Q: What does PW91 give for MgAg3 (space group I4/mmm)?
A: The volume is 17.9 A^3/atom.
In the lab, MgAg3 (Pm-3m) shows a volume of 17.34 Å³/atom (diffraction).

Task: estimate the PET-MAD-S 1.6 (machine-learned potential) result for the magnesium zinc chloride MgZnCl$_{4}$ (space group #141).
Answer: volume 20.6 A^3/atom

Q: What does GFN1-xTB (tight binding) give for 3C-SiC (space group #216) (+0.5% biaxial strain parallel to (111))?
A: The volume is 11.4 A^3/atom.
In experiments on unstrained SiC (F-43m), the volume is 10.35 Å³/atom (diffraction).

Task: estimate the DFT-PBEsol result for the niobium carbide Nb$_{8}$C$_{5}$ (space group #166).
Answer: volume 13.0 A^3/atom

Task: estimate the DFT-PBE result for the zirconium indium sulfide Zr$_{2}$InS$_{3}$ (space group #164) (at 0.5 gigapascals).
Answer: volume 21.7 A^3/atom

Q: What does vdW-DF-cx give for the calcium gold arsenide CaAuAs (space group #194)?
A: The volume is 22.2 A^3/atom.

Q: What does DFT-PBEsol give for the mercury magnesium selenide HgMgSe$_{2}$ (space group #186)?
A: The volume is 27.6 A^3/atom.

Task: estimate the SevenNet-0 (machine-learned potential) result for the rubidium silver fluoride RbAgF$_{3}$ (space group #221) (uniaxially strained by +1% along [111]).
Answer: volume 17.4 A^3/atom
In the lab, unstrained RbAgF3 (I4/mcm) shows a volume of 16.94 Å³/atom (diffraction).